DFT results

orthorhombic Ca8BiPTe4Br2 (C222); r²SCAN; volume per atom: 31.0 Å³/atom
hexagonal La2Pt8NiPd (P6_3/mmc); MACE-MPA-0 (machine-learned potential); volume per atom: 18.7 Å³/atom
rhombohedral Bi8Te3 (R-3m); GFN1-xTB (tight binding); volume per atom: 32.4 Å³/atom
triclinic Ba2LaRuO6 (P-1); r²SCAN; volume per atom: 15.7 Å³/atom [measured: volume = 15.59 Å³/atom (diffraction)]
tetragonal Fe2PtNiN (P4/mmm); r²SCAN; volume per atom: 11.3 Å³/atom
Ti3Co5Al2 (P4/mmm), +1.2% biaxial strain in the (001) plane; PET-OMat-S (machine-learned potential); volume per atom: 12.8 Å³/atom
tetragonal ordered MgGe0.5Si0.5P2 (I-4); GGA-PBEsol; volume per atom: 21.4 Å³/atom
monoclinic Ca2W2N5 (C2/m); GGA-PBEsol; volume per atom: 14.4 Å³/atom